## Ti3ZnGa3Ge2 [P-62m], on the lattice of Sc3ZnGa3Ge2
HSE12 results
mean density of states in a window of roughly ±0.2 eV centred on EF: 0.399 states/eV per atom

## BaCd3S4 [P4/mmm], at 2 GPa
HSE06 results
theoretical electronic band gap: 0.87 eV

## lanthanum dititanate [C2/m]
MACE-MPA-0+D3(BJ) (machine-learned potential) results
lowest optical phonon frequency at Γ (imaginary shown as negative): 70.10 cm^-1

## GaAl₃N₄ [P4̄m2], biaxial ε∥ = -1%, (100) plane
evGW0@PBEsol results
theoretical electronic band gap: 4.73 eV
experiment: Al0.75Ga0.25N (alloy, wurtzite, P63mc): band gap = 5.25 eV (film, 300 K, deep-UV photoluminescence)

## NaCd₂AlS₄ [I4̄2m]
AM05 results
me*: 0.21 mₑ

## nickel diselenide [P3̄m1], biaxial ε∥ = -1.2%, (0001) plane
r2SCAN+D3(BJ) results
lattice strain perpendicular to the (0001) planes: 1.535 %

## La2Zr2O7 [C2/m], on the lattice of Y2Zr2O7
PBEsol results
theoretical lowest direct bandgap: 3.996 eV

## bismuth niobate [P2/c]
HSE06 results
average volume per atom: 13.2 Å³/atom
experiment: BiNbO4 (P-1): volume = 13.55 Å³/atom (diffraction)